Within hybrid DFT (HSE06), Ba₄Ga₂O₇ [P2₁/c] (remark: without LO-TO splitting) is found to have a highest Γ-point phonon frequency of 707 cm-1.

Within DFT (r2SCAN), aluminum monoxycarbide [R-3m] (remark: without LO-TO splitting) is found to have a highest Γ-point phonon frequency of 786 cm-1.

Na₅P₃O₁₀·6H₂O [P-1] was studied in r2SCAN+rVV10 (remark: without LO-TO splitting), where its highest Γ-point phonon frequency equals 3811 cm-1.

Within hybrid DFT (HSE06), Ba₈In₈O₁₉ [Cm] (remark: without LO-TO splitting) is found to have a highest Γ-point phonon frequency of 651 cm-1.

Within r2SCAN+rVV10, Mg₂HgTe₃ [Cc] (remark: without LO-TO splitting) is found to have a highest Γ-point phonon frequency of 268 cm-1.

Measurements on ZnTe (F-43m) find a highest zone-centre phonon of 177 cm⁻¹ (zinc blende, single crystal, 300 K, off-resonance Raman). zinc telluride [F-43m] was studied in r2SCANh (remark: without LO-TO splitting), where its highest Γ-point phonon frequency equals 177 cm-1.

Within r2SCAN0, YSnF₇ [P2₁] (remark: without LO-TO splitting) is found to have a highest Γ-point phonon frequency of 662 cm-1.

La₃Ga₃Al₂SnO₁₄ [P321] was studied in r2SCANh (remark: without LO-TO splitting), where its highest Γ-point phonon frequency equals 831 cm-1.